[DFT-r2SCAN] ScMgPt₂ in P4/mmm: volume = 16.6 Å³ per atom
[DFT-HSE06] Ni₃O₄ in Cmmm: volume = 9.9 Å³ per atom
[r2SCAN+U] BiCrF₈ in C2/c: volume = 18.1 Å³ per atom
[HSEsol] TlPbI₃ in Cmcm: volume = 40.2 Å³ per atom; vs experiment: volume 40.81 Å³/atom (diffraction)
[r2SCAN+U] K₂Mn₃F₁₂ in C222: volume = 14.7 Å³ per atom
[DFT-r2SCAN] LiMn₂SbO₆ in R3: volume = 10.7 Å³ per atom
[r2SCAN+rVV10] Ba2CuTa3O10 in P4/mmm: volume = 15.7 Å³ per atom
[r2SCAN+U] CoGeO₃ in R3c: volume = 9.6 Å³ per atom; vs experiment: CoGeO3 (C2/c): volume 11.11 Å³/atom (diffraction)
[DFT-r2SCAN] LuCu₅S₄ in Pmc2₁: volume = 16.2 Å³ per atom
[DFT-r2SCAN] AlF₃ in Im-3: volume = 11.0 Å³ per atom; vs experiment: AlF3 (R-3c): volume 10.90 Å³/atom (diffraction)
[DFT-r2SCAN] ThUO₂N₂ in R-3m: volume = 13.4 Å³ per atom
[DFT-PBE] CrB-type NiB: volume = 8.1 Å³ per atom; vs experiment: volume 8.02 Å³/atom (diffraction)
[DFT-HSE06] LuHCl₂ in P6₃/mmc: volume = 21.3 Å³ per atom
[DFT-r2SCAN] NaLaMgSb₂ in P3m1: volume = 30.8 Å³ per atom
[HSE06+D3] C₄H₂S₄ in P1: volume = 15.9 Å³ per atom
[DFT-PBE] ErRh₂Si in I4₁/amd, no spin: volume = 17.6 Å³ per atom
[r2SCAN+D4] (SOCl₂)₂(Cl₂) in P-1: volume = 25.2 Å³ per atom
[DFT-r2SCAN] PtO₂ in R-3m: volume = 12.2 Å³ per atom
[DFT-r2SCAN] ordered SiSb₀.₅As₀.₅ in R3m: volume = 26.5 Å³ per atom
[DFT-r2SCAN] RaTiO₃ in P6₃mc: volume = 15.7 Å³ per atom
[DFT-PBEsol] Ba₃(AsO₄)₂ in R-3m: volume = 15.5 Å³ per atom; vs experiment: volume 15.63 Å³/atom (diffraction)
[DFT-PBEsol] LiLuF4 in I41/a: volume = 11.4 Å³ per atom
[DFT-PBE] Be4BO4N in R3m: volume = 6.8 Å³ per atom
[r2SCAN+U] Na₂MoF₆ in C2/m: volume = 19.1 Å³ per atom